Task: estimate the DFT-PBE result for InScY₂N₄ [I4/mmm] (+1% equibiaxial strain in (110)).
Answer: volume 13.8 Å^3/atom

Task: estimate the r²SCANh result for KLaRu2O6 [Amm2] (+1.5% biaxial strain in the (001) plane).
Answer: computed E_gap 0.00 eV

Q: What does DFT (LDA) give for La2FeAlO6 [P4/mmm] (remark: doubtful)?
A: The highest spin magnetic moment among all atomic sites is 2.188 μ_B.

Task: estimate the AM05 result for TiPdGe [P-62m] (on the lattice of TiCoGe).
Answer: computed E_gap 0.00 eV

Task: estimate the DFT-PBEsol result for Rh₅B₄ [P6₃/mmc].
Answer: volume 10.6 Å^3/atom
In the lab, Rh5B4 (P63/mmc) shows a volume of 10.72 Å³/atom (diffraction).

Task: estimate the SevenNet-0 (machine-learned potential) result for Al₂BiLuO₆ [P4/mmm].
Answer: volume 10.4 Å^3/atom

Task: estimate the PET-MAD-S 1.6 (machine-learned potential) result for Ge₅Sn₇ [Cm].
Answer: Hill shear modulus 25.78 GPa and isotropic Young's modulus in the Voigt–Reuss–Hill (VRH) scheme 65.67 GPa

Q: What does PBE+rVV10L give for a free-standing 2D crystal of Ga₂MnS₄ (+0.75% in-plane biaxial strain) (remark: doubtful)?
A: The work function Φ is 5.72 eV.

Q: What does DFT-PBE give for fluorite-type Ga₂Pt?
A: The volume is 18.1 Å^3/atom.
As measured, Ga2Pt (Fm-3m) has a volume of 17.21 Å³/atom (diffraction).

Q: What does revPBE+D3(BJ) give for Al₂PAs [P2₁3]?
A: The direction-averaged hole mass mh (harmonic mean) is 0.216 m_0.

Q: What does PET-OMat-S (machine-learned potential) give for TaScO₄ [P4̄m2] (remark: without LO-TO splitting)?
A: The highest optical phonon frequency at Γ is 661 cm⁻¹.

Q: What does DFT-PBEsol give for AlGa₂ScN₄ [P4̄2m] (P = 16 GPa)?
A: The computed minimum direct energy gap is 3.428 eV.

Q: What does SevenNet-l3i5 (machine-learned potential) give for NbZrPb₂O₆ [P4mm]?
A: The softest optical mode frequency at q = 0 (negative if unstable) is -59.20 cm⁻¹.

Q: What does DFT-PBE give for Ga₁₆FeOs₆Zr₆ [Fm3̄m]?
A: The unit-cell parameter a is 12.42 Å.

Q: What does revPBE give for cubic BaTiO3 [Pm-3m] (-1% uniaxial strain along [001])?
A: The me* is 0.58 m_0.
When unstrained BaTiO3 (phase not stated) is measured, the electron mass is 10 m_e (smallest effective mass, slightly oxygen-deficient).

Task: estimate the DFT-PBE result for InGa₃O₆ [Cm] (P = 2.5 GPa).
Answer: maximum distance from In to its first-shell neighbors 2.205 Å and ΔV/V -1.708 %

Task: estimate the PET-OMat-S (machine-learned potential) result for bcc Tl.
Answer: bulk elastic modulus 26 GPa
In the lab, Tl (P63/mmc) shows a bulk modulus of 35.9 GPa (298 K, isothermal).

Q: What does DFT-r2SCAN give for MgSe [P6₃mc] (lattice parameters set to MgS values)?
A: The computed minimum direct energy gap is 4.071 eV.
When unstrained MgSe (zinc blende, F-43m) is measured, the band gap is 4.05 eV (300 K).

Task: estimate the DFT-PBE result for Mo2Ti2CN3 [P3m1].
Answer: formation enthalpy -0.74 eV/atom

Q: What does DFT (LDA) give for Cu₂AuAsS₄ [P4̄2m]?
A: The density of states within about 0.2 eV of the Fermi energy is 0.405 states/eV per atom.

Q: What does r²SCAN+rVV10 give for SnSiTe [P4/nmm] (+1.6% equibiaxial strain in (001))?
A: The unit-cell parameter a is 3.793 Å, the unit-cell edge length c is 10.61 Å, the crystal density is 5.968 g cm⁻³, the average nearest-neighbor distance is 2.917 Å, the minimum first-shell distance around Te is 3.034 Å and the maximum distance from Te to its first-shell neighbors is 3.034 Å.

Q: What does DFT-r2SCAN give for hcp Zr (remark: without LO-TO splitting)?
A: The highest optical phonon frequency at Γ is 145 cm⁻¹.

Task: estimate the DFT-PBEsol result for Ga₂PAs [P3m1] (lattice parameters set to Al₂PAs values).
Answer: computed E_gap 0.77 eV
Experimentally, unstrained Ga2PAs (alloy, F-43m) has a band gap of 2.0 eV (300 K).

Task: estimate the r²SCAN+D3(BJ) result for VSnS2Se2 [P3m1] (+1.6% biaxial strain in the (0001) plane).
Answer: total magnetic moment per atom 0.17 Bohr magnetons per atom

Q: What does DFT-PBE give for orthorhombic tridymite (SiO₂) [C222₁] (-1.2% equibiaxial strain in (001))?
A: The unit-cell parameter a is 4.988 Å, the cell length b is 8.816 Å, the unit-cell edge length c is 8.385 Å, the crystal density is 2.165 g cm⁻³, the average nearest-neighbor distance is 1.620 Å and the minimum first-shell distance around Si is 1.615 Å.
When SiO2 (C2221) is measured, a = 5.034, b = 8.755, c = 8.212 Å (diffraction, on the paper's own axes). When unstrained SiO2 (α-tridymite, C2221) is measured, the density is 2.26 g/cm³.

Q: What does WC give for HgZnSeTe [P3m1]?
A: The bulk elastic modulus is 52 GPa.

Task: estimate the MS2 result for a free-standing 2D crystal of GaInS₂ (remark: doubtful).
Answer: electron affinity (EA) 3.97 eV

Q: What does SevenNet-0 (machine-learned potential) give for K2TiWO6 [P4/mmm]?
A: The bulk elastic modulus is 159 GPa.

Task: estimate the DFT-PBE result for Zn₂CdMgSe₄ [Pm] (+0.8% equibiaxial strain in (001)).
Answer: energy relative to the unstrained structure 0.736 meV/atom and average in-plane stress (σxx + σyy)/2 (tensile > 0) 0.653 GPa

Q: What does DFT-PBEsol give for La2NiP2Se [P-6m2]?
A: The highest spin magnetic moment among all atomic sites is 1.002 μ_B.

Task: estimate the DFT-PBE result for ZnCu₂Ni [P4/mmm] (uniaxially strained by +3% along [001], zero transverse strain).
Answer: density of states within about 0.2 eV of the Fermi energy 0.313 states/eV per atom, energy relative to the unstrained structure 6.380 meV/atom and uniaxial tensile stress (negative in compression) 5.468 GPa

Task: estimate the MACE-MPA-0 (machine-learned potential) result for MoIrSe2Te2 [P2/m].
Answer: formation enthalpy -0.22 eV/atom